Calculated properties

According to HSE06+D3, CrB-type ScSi (Cmcm) has a volume of 17.1 Å³/atom.

Experiment gives K3B6O10Br (R3m) a volume of 13.08 Å³/atom (293 K, diffraction). At the revPBE level, K3B6O10Br (R3m, no. 160) shows a volume of 14.1 Å³/atom.

At the HISS level, manganese germanium diphosphide chalcopyrite (geometry: r2SCAN) shows a calculated least direct gap of 2.69 eV.

According to GGA-PBEsol, beryl (Be3Al2Si6O18) has an electronic permittivity of 2.55.